First-principles data

At the HSE06 hybrid DFT level, monoclinic barium bismuthate [C2/m, No. 12] (uniaxially strained by -1.5% along [001]) shows a volume of 16.3 Å³ per atom. In the lab, unstrained BaBiO3 (C2/m) shows a volume of 16.51 Å³/atom (diffraction).
At the DFT (PBEsol) level, cesium orthoarsenate (Cs3AsO4) [Imm2, No. 44] shows a volume of 23.5 Å³ per atom. When Cs3AsO4 (Pnma) is measured, the volume is 23.30 Å³/atom (diffraction).
According to HSEsol, α-tantalum hemicarbide [P-3m1, No. 164] has a volume of 13.5 Å³ per atom. As measured, it has a volume of 13.77 Å³/atom (293 K, diffraction).
At the r2SCAN meta-GGA level, MnFe2PtNi2 [C2/m, No. 12] shows a volume of 12.6 Å³ per atom.
According to SevenNet-0+D3(BJ) (machine-learned potential), Sr2Zr3O8 [C2/m, No. 12] (at 12 GPa) has a volume of 14.0 Å³ per atom.
According to SevenNet-0 (machine-learned potential), Cs2O [R-3m] has a volume of 40.1 Å³ per atom.
According to HSE06+D3, Bi2Ga2Te3S3 [Pm] has a volume of 26.9 Å³ per atom.
According to DFT (PBEsol), Si5GeC4 [Imm2] (-1% uniaxial strain along [100]) has a volume of 11.7 Å³ per atom.
At the DFT-LDA level, BeHg3Te4 [I-42m, No. 121] shows a volume of 29.7 Å³ per atom.
According to r2SCAN meta-GGA, TiNb4 [C2/m, No. 12] (uniaxially strained by -1.6% along [100]) has a volume of 17.7 Å³ per atom.
At the HSE06 hybrid DFT level, ordered Si0.5Ge0.5 [R3m, No. 160] shows a volume of 21.3 Å³ per atom.
According to DFT (PBEsol), PbSrHf2O6 [P4/mmm, No. 123] (at 6 GPa) has a volume of 13.4 Å³ per atom.
At the DFT (PBEsol) level, KLaZr2O6 [P4/mmm, No. 123] shows a volume of 13.9 Å³ per atom.
At the r2SCAN meta-GGA level, V3Pd7 [C2/m, No. 12] (without spin polarization) shows a volume of 14.3 Å³ per atom.
At the HSE06 hybrid DFT level, ordered Ba0.5Ca1.5Pd3Cu [R3m, No. 160] shows a volume of 19.4 Å³ per atom.
According to DFT-LDA, Ca5Mg [C2/m, No. 12] has a volume of 36.9 Å³ per atom.